r2SCAN+SOC gives tetragonal MoRh4 (I4/mmm) (remark: doubtful: it includes the strain energy of another functional's geometry) a ΔH_f of -0.08 eV per atom.
r²SCAN predicts that rhombohedral NbMoCo10 (R-3) (remark: doubtful: it includes the strain energy of another functional's geometry) has a ΔH_f of 0.13 eV per atom.
r²SCAN predicts that tetragonal Fe7Co5PtNi (P4mm) (at a pressure of 20 GPa) has a cell volume per atom of 10.8 Å^3/atom.
PET-OMat-S (machine-learned potential) gives tetragonal Sc4Fe (I4/m) (ε_[001] = +3%, uniaxial) an E_strain of 5.275 meV atom⁻¹ and an axial stress under uniaxial loading (tensile positive) of 2.696 GPa.
GGA-PBEsol gives trigonal thallous nitrite (P3121) (+1.2% (0001) biaxial strain) a cell volume per atom of 16.1 Å^3/atom.
GGA-PBEsol gives Rb2MgIBr3 (Immm) (at 1.5 GPa) a theoretical band gap of 3.50 eV.
HSE06+D3 gives triclinic C6H14Fe2N4O4Te2 (P-1) a cell volume per atom of 12.0 Å^3/atom.
Experimentally, Zr3O (R-3c) has a volume of 17.83 Å³/atom (diffraction). SevenNet-l3i5 (machine-learned potential) predicts that hexagonal Zr3O (P6322) has a cell volume per atom of 18.2 Å^3/atom.